Simulation summary

optB88-vdW run on dicalcium cuprate in Immm, uniaxial strain ε = -3% along [100] finished: D(E) averaged from about 0.2 eV below to about 0.2 eV above EF = 0.121 states/eV per atom, E(ε) − E(0) = 6.473 meV atom⁻¹, tension-positive uniaxial stress = -5.554 GPa
MS-B86bl run on CoB2 in Pmmn finished: D(E) averaged from about 0.2 eV below to about 0.2 eV above EF = 0.642 states/eV per atom
r²SCAN+rVV10 run on Y10ZnIn in I4/mmm finished: formation energy = -0.14 eV/atom
vdW-DF2 run on BiSbSe2Te in P21/m, under an applied pressure of 3 GPa finished: calculated band gap = 0.29 eV [observed: BiSbSe2Te (alloy, R-3m) at ambient pressure: band gap = 0.26 eV (5 K, onset of infrared transmittance)]
SevenNet-0 (machine-learned potential) run on Cr2NiAu3Pd2 in Fmmm finished: Hill-averaged shear modulus GH = 33.69 GPa, Young's modulus (Voigt–Reuss–Hill average) = 93.91 GPa, maximum phonon frequency at Γ (simulation cell) = 179.4 cm-1, VRH Poisson's ratio = 0.394, longitudinal sound velocity vl (polycrystalline) = 3.880 km s⁻¹, transverse wave speed cT in a polycrystalline solid = 1.624 km s⁻¹
PET-OMat-S+D3(BJ) (machine-learned potential) run on rocksalt magnesium telluride, (111)-plane biaxial strain: +4.5% finished: cell volume per atom = 26.9 Å³ per atom [observed: unstrained MgTe (P63mc): volume = 32.42 Å³/atom (diffraction)]
DFT (r2SCAN) run on In5GaP4Sb2 in C222, -0.5% uniaxial strain along [010] (remark: without LO-TO splitting) finished: top zone-centre optical mode = 328 cm-1
hybrid DFT (HSE06) run on AuCuGa2Se4 in I-4 finished: cell volume per atom = 23.4 Å³ per atom
hybrid DFT (HSE06) run on molybdenum mononitride in P63/mmc, under an applied pressure of 3 GPa finished: calculated band gap = 0.00 eV [observed: MoN (P63mc) at ambient pressure: band gap = 0 eV (a metal, no gap)]
hybrid DFT (HSE06) run on Sc2Au4ZnGa in P4/mmm finished: D(E) averaged from about 0.2 eV below to about 0.2 eV above EF = 0.403 states/eV per atom
SG4 run on La3Bi2S in Immm finished: D(E) averaged from about 0.2 eV below to about 0.2 eV above EF = 0.390 states/eV per atom
DFT (r2SCAN) run on Mo2Sn3Ge in Fmm2, with the lattice vectors of Mo2Sn3Pb finished: D(E) averaged from about 0.2 eV below to about 0.2 eV above EF = 0.408 states/eV per atom
HISS run on NaLi3Sn2O6 in P1 (remark: doubtful: it includes the strain energy of another functional's geometry) finished: alloy formation enthalpy from the C2/c parent compounds Na2SnO3 and Li2SnO3 = 20.65 meV atom⁻¹
DFT-PBEsol run on WRuAl2 in Ama2, with the lattice vectors of WRuIr2 finished: total EPC strength λ = 0.848, electron mean free path at 300 K = 1.503 nm
DFT (LDA) run on CaMg7 in P-6m2 finished: formation energy = 0.00 eV/atom
MS1 run on InAl2PAs2 in Imm2, under an applied pressure of 2 GPa finished: cell volume per atom = 23.4 Å³ per atom
DFT (r2SCAN) run on TiRuPtCu in Pmmm finished: resistivity ρ at 300 K = 35.9 μΩ cm
PET-MAD-S 1.6 (machine-learned potential) run on YSc3Hf4Ag4 in Cm finished: formation energy = -0.13 eV/atom
DFT (r2SCAN) run on WAlO4 in C2/m, (010)-plane biaxial strain: -1% finished: E(ε) − E(0) = 3.314 meV atom⁻¹, average in-plane stress (σxx + σyy)/2 (tensile > 0) = -5.448 GPa
DFT (r2SCAN) run on monoclinic Nb6C5 finished: cell parameter a = 5.492 Å, b = 9.490 Å, lattice constant c = 5.479 Å, mass density = 7.626 g/cm3, average nearest-neighbor distance = 2.145 Å, conventional unit cell angle β = 109.7 deg [observed: a = 5.447, b = 9.435, c = 5.447 Å (diffraction, on the paper's own axes)]
DD-RSH-CAM+SOC run on calcium metaantimonate in C2/m finished: calculated band gap = 5.31 eV [observed: CaSb2O6 (P-31m): band gap = 5.0 eV (powder, optical)]
DFT (r2SCAN) run on InBSb2 in P-4m2, -2% uniaxial strain along [100] finished: softest optical mode frequency at q = 0 (negative if unstable) = 25.62 cm-1
DFT (LDA) run on HfGaAl in Pmma finished: D(E) averaged from about 0.2 eV below to about 0.2 eV above EF = 0.449 states/eV per atom
PET-MAD-S 1.6 (machine-learned potential) run on Ir2Bi2SeS in P21 finished: Hill-averaged shear modulus GH = 77.41 GPa, Young's modulus (Voigt–Reuss–Hill average) = 193.4 GPa, maximum phonon frequency at Γ (simulation cell) = 295.6 cm-1, alloy formation enthalpy from the P213 parent compounds IrBiSe and IrBiS = 10.40 meV atom⁻¹, VRH Poisson's ratio = 0.249, longitudinal sound velocity vl (polycrystalline) = 4.342 km s⁻¹